formula & symmetry & system & functional & remark & result & observed \\
\hline
TaNb$_3$VN$_5$ & P3m1 & - & PET-OMat-S (machine-learned potential) & - & B$_0$ 319 GPa & - \\
InGeCrF$_6$ & P3 & on the lattice of InSnCrF6 & DFT-HSE06 & - & theoretical band gap 3.29 eV & - \\
WMoRhPt & Pmmm & - & DFT-HSE06 & - & theoretical band gap 0.00 eV & - \\
chalcopyrite CdGeAs$_2$ & - & - & B1WC & doubtful: the run may have ended in a false, metastable or unconverged electronic or spin state & theoretical smallest direct gap 0.205 eV & band gap 0.57 eV \\
TaNbCo$_3$Cu & R3m & +3% biaxial strain in the (0001) plane & DFT-r2SCAN & - & cell parameter a 4.933 Å; c lattice constant 11.20 Å; theoretical density 10.86 g/cm^3; avg. NN distance r$_{NN}$ 2.463 Å; shortest bond length from Nb to its first coordination sphere 2.667 Å; longest Nb bond length in the first coordination shell 2.972 Å & - \\
SrHfNb$_2$O$_8$ & C2/m & - & DFT-PBEsol & - & CBM effective mass 0.98 m₀ & - \\
La$_4$S$_2$TeSeH$_4$ & C2/m & +2.4% biaxial strain in the (001) plane & TPSSh & - & theoretical band gap 2.65 eV & - \\
Fe$_4$TiSi$_3$ & P4/mmm & - & DFT-r2SCAN & - & lowest ω$_{opt}$(Γ) (< 0 if imaginary) 214.7 cm-1 & - \\
Si$_5$C$_3$SnGe & Cm & - & DFT-r2SCAN & - & theoretical band gap 0.00 eV & - \\
K$_2$NaH$_2$F & Cm & -1.2% biaxial strain in the (001) plane & DFT-r2SCAN & without LO-TO splitting & top zone-centre optical mode 919 cm-1 & - \\
SrNiCu$_2$ & R-3m & - & DFT-PBEsol & - & direction-averaged ρλ 13.94 10⁻¹⁶ Ω m²; basal-plane ρλ 11.35 10⁻¹⁶ Ω m²; ρ$_{0λ}$ along c 25.71 10⁻¹⁶ Ω m²; Hill-averaged Poisson ratio 0.303; aggregate compressional wave velocity V$_P$ 4.277 km s⁻¹; transverse sound velocity v$_t$ of the polycrystalline aggregate 2.272 km s⁻¹ & - \\
Si$_2$N$_2$O & Cmc2$_1$ & - & DFT-r2SCAN & - & lowest ω$_{opt}$(Γ) (< 0 if imaginary) 184.9 cm-1; isotropic average of the lattice thermal conductivity tensor at room temperature 92.40 W/mK; average lattice thermal conductivity of the isotopically pure crystal at room temperature 94.00 W/mK & - \\
YPt$_2$Al & P6$_3$/mmc & - & DFT-r2SCAN & - & enthalpy of formation -1.27 eV per atom & - \\
KRbAl2S4 & Pm & - & r2SCAN+D3(BJ) & doubtful: it relaxed to a cell whose proportions differ from the given one's by over 8% & static dielectric constant 6.9 & - \\
HgGaSe$_2$ & R-3m & - & PET-OMAD-S (machine-learned potential) & - & enthalpy of formation -0.29 eV per atom & - \\
Ge$_3$BiGaTe$_6$ & R3m & - & r2SCAN+rVV10 & - & density of states within about 0.4 eV of the Fermi energy 0.284 states/eV per atom & - \\